Simulation summary

In experiments on RbAuF4 (I4/mcm), the density is 5.25 g/cm³ (KBrF4 type, powder, X-ray density). According to DFT-r2SCAN, tetragonal rubidium gold fluoride (RbAuF4) (I4/mcm, tetragonal) has a density of 5.23 g/cm³, an energy above competing phases of -117 meV/atom and a cohesive energy of 3.24 eV/atom.

At the DFT-r2SCAN level, NbReSi4 (P4/mmm) shows a net moment of 0.00 μB/atom.

According to r2SCAN+U, Li5Fe4O9 (I-4m2) has a density of 3.34 g/cm³.

In the lab, LaP (Fm-3m) shows a volume of 27.34 Å³/atom (diffraction). According to DFT-PBE, hexagonal lanthanum phosphide (LaP) (P63/mmc, hexagonal) (non-spin-polarized) has a volume of 28.5 Å³/atom.

According to DFT-r2SCAN, orthorhombic nickel beryllium arsenide (Ni4BeAs) (Pmc21, orthorhombic) has a density of 8.36 g/cm³, an energy above competing phases of 44 meV/atom, a cohesive energy of 4.45 eV/atom and a states at Fermi level of 0.31 per eV per atom.

At the DFT-r2SCAN level, elpasolite Cs2LiLaBr6 (Fm-3m, cubic) shows a volume of 36.3 Å³/atom.

At the r2SCAN+U+rVV10 level, MnFeO2 (P-3m1) shows a largest atomic moment of 4.20 μB and a magnetisation of 0.00 T.

At the DFT-r2SCAN level, orthorhombic Li-Ce-Ni compound LiCeNi (Pnma, orthorhombic) shows a density of 5.90 g/cm³, a cohesive energy of 3.49 eV/atom and a states at Fermi level of 1.092 per eV per atom.

At the DFT-HSE06 level, CsBaCl3 (Pnma) shows a theoretical least direct gap of 6.51 eV.

At the DFT-r2SCAN level, orthorhombic nickel selenide (NiSe) (Pca21, orthorhombic) shows a theoretical least direct gap of 0.36 eV.

At the DFT-r2SCAN level, trigonal potassium lithium scandium sulfide (K4Li2Sc4S9) (P3m1, trigonal) (non-spin-polarized) shows a density of 2.51 g/cm³ and a cohesive energy of 4.49 eV/atom.

At the r2SCAN+rVV10 level, InSiSe3 (P21/c) shows a volume of 25.2 Å³/atom.